KSnF3 (P-1): calculated and measured properties

Volume
- calculated, r2SCAN: 18.65 Å³/atom
- calculated, r²SCAN+rVV10: 17.89 Å³/atom
- expt.: 19.00 Å³/atom (293 K, diffraction)